First-principles data

## monoclinic ordered WS1.75Se0.25 [Cm]
GFN1-xTB (tight binding) results
volume per atom: 17.3 Å3/atom

## monoclinic BiSbSeTe2 [C2/m], C2/m site ordering, fraction of unlike pairs = 67%
PBE+D3 results
volume per atom: 32.3 Å3/atom

## orthorhombic YScIn2N4 [Fmmm]
GLLB-SC results
electron effective mass m*: 0.22 m₀

## Li2SrSiO4 [P3121], +3.38% shear strain between [11-20] and [1-100]
DFT (PBEsol) results
average nearest-neighbour interatomic distance: 1.831 Å
shortest O nearest-neighbour distance: 1.646 Å
distance from oxygen to the furthest atom in its first coordination sphere: 1.658 Å

## Ga3Al5As8 [P3m1], P3m1 order with 12% unlike pairs
MACE-MPA-0+D3(BJ) (machine-learned potential) results
ΔEf: -0.38 eV per atom

## trigonal SrGaAl2As [P3m1]
BLYP results
near-Fermi-level density of states (DOS, window half-width ≈ 0.2 eV): 0.190 states/eV per atom

## NaCl-type InTe
PBE+D3(BJ) results
volume per atom: 29.9 Å3/atom
measured: volume = 29.22 Å³/atom (diffraction)

## CaH2 [Pnma], on the lattice of SrH2
DFT (PBE) results
theoretical smallest direct gap: 3.527 eV

## MgZnO2 [P-6m2]
GW (G0W0@LDA) results
theoretical VBM–CBM gap: 3.35 eV
measured: MgZnO2 (alloy, P63mc): band gap = 4.5 eV (film)

## rhombohedral TiBiMn2O6 [R3]
revPBE results
magnetic moment per atom: 0.10 μ_B/atom

## InP, +2% biaxial (001) strain at constant perpendicular cell length
DFT (PBEsol) results
E_strain: 8.064 meV per atom
average in-plane normal stress (+ tensile, − compressive): 2.743 GPa

## trigonal ordered W0.5Mo0.5N [P3m1], P3m1 site ordering, fraction of unlike pairs = 12%
DFT (PBEsol) results
near-Fermi-level density of states (DOS, window half-width ≈ 0.4 eV): 0.367 states/eV per atom

## Sr2Bi2O5 [P21/c], on the lattice of Ba2Bi2O5
DFT (PBE) results
electron effective mass m*: 1.05 m₀

## trigonal Rh3Si2 [P-3m1]
DFT (PBEsol) results
near-Fermi-level density of states (DOS, window half-width ≈ 0.2 eV): 0.244 states/eV per atom

## NbVO4 [I-4m2], at 5 GPa
CHGNet 0.3.0 (machine-learned potential) results
volume per atom: 12.3 Å3/atom

## Pt4GeSi3 [Pm], on the lattice of Ni4GeSi3
DFT (LDA) results
near-Fermi-level density of states (DOS, window half-width ≈ 0.2 eV): 0.200 states/eV per atom

## ZnGeO3 ilmenite, (10-10) plane strained biaxially by +0.5%
DFT (PBE) results
E_strain: 0.332 meV per atom
average in-plane normal stress (+ tensile, − compressive): 1.200 GPa

## cubic KSrHfBiO6 [F-43m], +2.25% biaxial (001) strain at constant perpendicular cell length
HSE06@PBE results
theoretical VBM–CBM gap: 2.84 eV

## tetragonal MnCo4Ni3 [P-4m2], +1.6% biaxial (100) strain at constant perpendicular cell length
DFT (PBEsol) results
average nearest-neighbour interatomic distance: 2.456 Å
shortest Co nearest-neighbour distance: 2.440 Å
distance from cobalt to the furthest atom in its first coordination sphere: 2.543 Å

## La3Pt2 [R-3]
DFT (LDA) results
remark: doubtful: it includes the strain energy of another functional's geometry
ΔEf: -0.86 eV per atom

## cubic SrRuO3
HSE03 results
remark: not the ground state
magnetic moment per atom: 0.40 μ_B/atom
measured: SrRuO3 (orthorhombic perovskite, Pnma): saturation moment per atom = 0.28 μB

## Na2LiF3 [P-3m1], +2% biaxial strain in the (0001) plane
DFT (PBE) results
lattice constant a: 3.234 Å
unit-cell edge length c: 7.754 Å
volumetric mass density: 2.598 g/cm³
average nearest-neighbour interatomic distance: 2.249 Å
shortest F nearest-neighbour distance: 2.178 Å
distance from fluorine to the furthest atom in its first coordination sphere: 2.321 Å

## rhombohedral Bi2RuAlO6 [R-3]
SevenNet-l3i5 (machine-learned potential) results
bulk modulus: 117 GPa

## hexagonal V2WMoS8 [P-6m2], (0001) plane strained biaxially by -0.75%
RPBE results
near-Fermi-level density of states (DOS, window half-width ≈ 0.4 eV): 0.275 states/eV per atom
spin polarization near EF: -18.84 %
maximum spin magnetic moment on a single atom: 0.699 μ_B